Calculated properties

[optB86b-vdW] cubic TlI: computed band gap = 1.59 eV; vs experimental value: TlI (Cmcm): band gap = 2.8 eV
[HSE06+D3] Cs2CdGe3S8 [P212121]: computed band gap = 3.42 eV; vs experimental value: band gap = 3.38 eV (orthorhombic)
[BLYP] ferruccite (NaBF4) [Cmcm]: computed band gap = 7.69 eV
[HSE06] forsterite (Mg2SiO4) [Pnma], on the r2SCAN structure: computed band gap = 6.70 eV; vs experimental value: band gap = 8.8 eV (forsterite)
[r²SCAN0] NaIn(TeO3)2 [Pbca], structure relaxed at the r²SCAN level: computed band gap = 5.34 eV
[HSE06 with spin-orbit coupling] NaCl-type YbSe, r2SCAN+rVV10 optimized structure: computed band gap = 0.31 eV; vs experimental value: optical gap = 1.5 eV (optical absorption)
[vdW-DF2] CsGdZnTe3 (cesium gadolinium zinc telluride) [Cmcm]: computed band gap = 0.71 eV; vs experimental value: optical gap = 2.13 eV (at an unstated temperature, by optical absorption, on a single crystal)
[optB86b-vdW] kyawthuite (BiSbO4) [C2/c]: computed band gap = 2.69 eV
[an optimally tuned hybrid with spin-orbit coupling] NaInO2 [R-3m], on the r2SCAN structure: computed band gap = 4.36 eV; vs experimental value: band gap = 3.9 eV (powder)
[G0W0@r²SCAN] ZB InP, r2SCAN+rVV10 optimized structure: computed band gap = 1.45 eV; vs experimental value: band gap = 1.42 eV (Varshni fit to 0 K)
[SCAN] anatase (TiO2): computed band gap = 2.51 eV; vs experimental value: band gap = 3.2 eV (anatase, bulk value)
[optB88-vdW] BiTeCl [P63mc]: computed band gap = 1.15 eV; vs experimental value: band gap = 0.77 eV (an absorption edge that doping may raise slightly, at 5 K, by infrared transmission, on thin flakes)